First-principles data

Crystal & Symmetry & Method & Remark & Result & expt. \\
\hline
bixbyite yttrium sesquioxide & - & BLYP & - & c33 203 GPa; c44 69.0 GPa; c66 69.0 GPa & C44 = 74.6 GPa (single crystal, 295 K, Brillouin spectroscopy) \\
Pb₂VO₂(SeO₃)₂Cl & P2₁, monoclinic & PBEsol & - & mean atomic volume 15.6 Å^3/atom & volume = 15.75 Å³/atom (293 K, diffraction) \\
Cu2CoSnS4 & I-42m & BEEF-vdW & - & theoretical smallest direct gap 0.32 eV & - \\
Ba2V4Te3O18 & C2/c & r²SCAN & - & crystal cohesive energy 5.24 eV atom⁻¹ & - \\
monoclinic GaTe & C2/m & r2SCAN+D3 & - & mean atomic volume 30.5 Å^3/atom & volume = 29.94 Å³/atom (diffraction) \\
zincite (zinc monoxide) & - & optB88-vdW & without LO-TO splitting & maximum zone-center phonon frequency (no LO-TO splitting) 521 cm-1 & highest zone-centre phonon = 551.7 cm⁻¹ (single crystal, 10 K, inelastic neutron scattering) \\
cristobalite-like boron orthophosphate & - & r²SCAN & - & formation enthalpy -2.45 eV atom⁻¹ & - \\
perovskite NaOsO₃ & - & rVV10 & - & formation enthalpy -1.46 eV atom⁻¹ & - \\